{"formula": "UPb2O5", "sg": "C2/c, monoclinic", "xc": "r2SCAN", "atomic volume [Å³ per atom]": 16.7}
{"formula": "Al4AuRh", "sg": "I41/amd, tetragonal", "xc": "r2SCAN", "atomic volume [Å³ per atom]": 17.4}
{"formula": "ZrCu2S4", "sg": "P-3m1, trigonal", "xc": "r2SCAN", "atomic volume [Å³ per atom]": 18.7}
{"formula": "TiURb2O6", "sg": "Amm2, orthorhombic", "xc": "r2SCAN", "atomic volume [Å³ per atom]": 14.9}
{"formula": "NiMgSrH4", "sg": "P213, cubic", "xc": "r2SCAN+rVV10", "atomic volume [Å³ per atom]": 11.4, "experimental value": "volume 11.71 Å³/atom (diffraction)"}
{"formula": "SrTe3", "sg": "P-421m, tetragonal", "xc": "r2SCAN+rVV10", "atomic volume [Å³ per atom]": 32.7}
{"formula": "Bi2IBr", "sg": "C2/m, monoclinic", "xc": "rev-vdW-DF2", "atomic volume [Å³ per atom]": 38.3}
{"formula": "Nb3ZnNaO9", "sg": "P3c1, trigonal", "xc": "r2SCAN", "atomic volume [Å³ per atom]": 12.1}
{"formula": "AlBr2O4(ClO2)", "sg": "C2", "xc": "r2SCAN", "atomic volume [Å³ per atom]": 17.9}
{"formula": "Ca(N3)2", "sg": "Fddd", "xc": "r2SCAN", "atomic volume [Å³ per atom]": 13.2}
{"formula": "YbZnGe", "sg": "P63mc", "xc": "r2SCAN", "atomic volume [Å³ per atom]": 19.9}
{"formula": "sodium aluminum hexafluoride", "sg": "R3, rhombohedral", "xc": "r2SCAN", "atomic volume [Å³ per atom]": 11.9, "experimental value": "Na3AlF6 (P21/c): volume 11.79 Å³/atom (295 K, diffraction)"}